Simulation summary

Q: What does hybrid DFT (HSE06) give for the (010) surface plane of PdZn$_5$ (Amm2) (4.2 Å film)?
A: The vacuum work function is 4.06 eV.

Task: estimate the LAK result for Hf3TiSe8 (P-3m1) (remark: doubtful: it includes the strain energy of another functional's geometry).
Answer: ΔH$_{mix}$ relative to HfSe$_2$ (P$\bar{3}$m1) and TiSe$_2$ (P$\bar{3}$m1) 8.905 meV per atom

Q: What does r²SCAN+D3(BJ) give for the (110) surface of TiRuPtAl (P4mm) (8.9 Å film)?
A: The DOS within ~0.2 eV of E$_F$ is 0.299 states/eV per atom.

Q: What does DFT (r2SCAN) give for CaY$_3$In$_8$ (R3m)?
A: The a-axis lattice constant is 6.010 Å, the c-axis length is 29.30 Å, the D$_{calc}$ is 6.658 g/cm³, the mean NN distance is 3.157 Å and the mean interatomic distance between yttrium and its 16 nearest neighbouring atoms is 3.554 Å.

Task: estimate the DFT (r2SCAN) result for the In$_{Cd}$ defect in Mg$_2$Ag$_3$Cd$_3$ (P$\bar{6}$m2) (1 in 9).
Answer: a-axis lattice constant 6.108 Å, c-axis length 4.757 Å, mean dopant–neighbour distance over the 12 closest atoms 3.022 Å and change in average atomic volume 0.754 %

Task: estimate the rVV10 result for Mg substituting for In in Bi2Te3-type In2Te3 (R-3m) (1 in 14).
Answer: energy of substitution -0.65 eV

Q: What does hybrid DFT (HSE06) give for the Mo$_{Ta}$ defect in MgTiTa (P4/nmm) (1 in 8)?
A: The energy of substitution is -0.42 eV.

Task: estimate the hybrid DFT (HSE06) result for the (110) surface plane of Si$_2$CGe (Fmm2) (9.7 Å film).
Answer: ionization energy 5.11 eV

Task: estimate the DFT (r2SCAN) result for Ir3RhIn4 (I4/mmm).
Answer: a-axis lattice constant 4.588 Å, c-axis length 12.68 Å, D$_{calc}$ 14.17 g/cm³, mean NN distance 2.782 Å and min. internuclear distance 2.780 Å

Task: estimate the DFT-PBEsol result for the (110) surface plane of Hf$_2$CuGa (Fm$\bar{3}$m) (4.6 Å film).
Answer: vacuum work function 4.23 eV

Task: estimate the DFT-PBEsol result for Y3RhPd2Sn3 (P-62m).
Answer: minimum optical phonon frequency ω$_{min}$ at the Γ point (imaginary modes negative) 99.11 cm-1

Task: estimate the hybrid DFT (HSE06) result for the (100) surface plane of Rb$_2$KTcO$_4$ (I$\bar{4}$) (6.3 Å film).
Answer: calculated band gap E$_g$ 1.98 eV

Task: estimate the DFT (r2SCAN) result for the (110) surface plane of Ag$_2$In$_3$Sn$_2$ (C2/m) (8.4 Å film).
Answer: mean NN distance 2.956 Å, slab thickness d between the centres of the outermost atoms 7.420 Å and min. internuclear distance 2.786 Å

Task: estimate the DFT-PBEsol result for the (100) surface plane of Zr$_2$InAl (I$\bar{4}$m2) (10.4 Å film).
Answer: vacuum work function 3.87 eV

Q: What does hybrid DFT (HSE06) give for In$_3$Al$_2$Ga$_2$P$_2$As$_5$ (Cm)?
A: The K$_0$ is 70 GPa.

Q: What does evGW0@PBEsol give for the Ga$_{In}$ defect in InAl$_4$P$_3$Sb$_2$ (R3m) (1 in 4)?
A: The calculated max. energy gap near E$_F$ is 0.983 eV and the calculated energy gap between occupied and unoccupied states is 0.983 eV.

Q: What does PBEsol+D3(BJ) give for SrAu$_3$Zn$_2$ (P6/mmm)?
A: The DOS within ~0.4 eV of E$_F$ is 0.385 states/eV per atom.

Q: What does DFT (r2SCAN) give for the (100) surface plane of Zn$_2$VO$_4$ (C2/m) (15.2 Å film)?
A: The conduction band minimum below the vacuum level is 4.30 eV.

Task: estimate the DFT-PBEsol result for the H$_{i}^{0}$ defect in In$_4$NP$_2$As (Pmm2) (32-atom cell).
Answer: DOS within ~0.4 eV of E$_F$ 0.128 states/eV per atom

Q: What does DFT-PBEsol give for the (010) surface plane of Ba$_2$SrAg (Pnma) (5.5 Å film)?
A: The DOS within ~0.2 eV of E$_F$ is 1.267 states/eV per atom.

Q: What does DFT (r2SCAN) give for the Hf$_{Zr}$ defect in ZrMo$_2$O$_8$ (C2/m) (1 in 4) (remark: doubtful: it includes the strain energy of another functional's geometry)?
A: The energy of substitution is -0.33 eV.

Experimentally, AgCNS (C2/c) has a band gap of 3.4 eV (powder, nanostructure, diffuse reflectance).
Task: estimate the DD-r²SCANH result for orthorhombic AgCNS.
Answer: calculated max. energy gap near E$_F$ 4.502 eV and calculated energy gap between occupied and unoccupied states 4.502 eV

Task: estimate the DFT (r2SCAN) result for Hf substituting for Ta in TaPt2Pd (Pmmn) (1 in 8).
Answer: a-axis lattice constant 4.574 Å, unit-cell edge length b 5.563 Å, c-axis length 4.877 Å, mean dopant–neighbour distance over the 12 closest atoms 2.820 Å and change in average atomic volume 0.512 %

Q: What does DFT (r2SCAN) give for Pt$_3$Ni$_2$Au (P4/mmm)?
A: The DOS within ~0.2 eV of E$_F$ is 0.853 states/eV per atom, the degree of spin polarisation around E$_F$ is -57.31 % and the largest local magnetic moment (spin contribution) is 0.954 μ_B.

Task: estimate the hybrid DFT (HSE06) result for the V$_{Cu}^{0}$ defect (next to 6 Cu and 6 Zn) in NiCu$_7$Zn$_4$ (P$\bar{1}$) (24-atom cell, from the pure elements) (remark: doubtful: it includes the strain energy of another functional's geometry).
Answer: ΔE$_f$ 0.69 eV

Q: What does DFT (r2SCAN) give for Ni$_6$Ag$_2$CoCu$_3$Sn$_4$ (Cm) (remark: doubtful)?
A: The formation energy per atom is 0.05 eV/atom.

Q: What does hybrid DFT (HSE06) give for a (110) film of Hf3RhCu2 (about 9 Å thick ({110} on the underlying cubic axes))?
A: The vacuum work function is 3.97 eV.

Q: What does hybrid DFT (HSE06) give for the V$_{Mn}^{0}$ defect (next to 6 Mn) in Zr$_3$Mn$_8$Ga (P3m1) (36-atom cell) (remark: doubtful: the cells may be in different spin or electronic states, so their differences needn't come from the stated change)?
A: The net magnetic moment of the simulation cell (spin only) is 67.52 μ_B and the largest local magnetic moment (spin contribution) is 3.638 μ_B.

Task: estimate the r²SCAN+SOC result for the Hf$_{Ta}$ defect (next to 6 N) in Ta$_2$Nb$_4$CN$_5$ (Pmm2) (1 in 8) (remark: doubtful: it includes the strain energy of another functional's geometry).
Answer: energy of substitution -0.23 eV

Task: estimate the DFT-PBEsol result for Sc$_6$PtSn$_2$ (P31m).
Answer: DOS within ~0.4 eV of E$_F$ 1.234 states/eV per atom

Task: estimate the DFT (LDA) result for the (100) surface plane of Y$_3$CuO (Cmcm) (7.1 Å film) (remark: doubtful: it includes the strain energy of another functional's geometry).
Answer: E$_{surf}$ 1.42 J m-2

Q: What does WC give for fluorite-type PtSn$_2$?
A: The DOS within ~0.4 eV of E$_F$ is 0.378 states/eV per atom.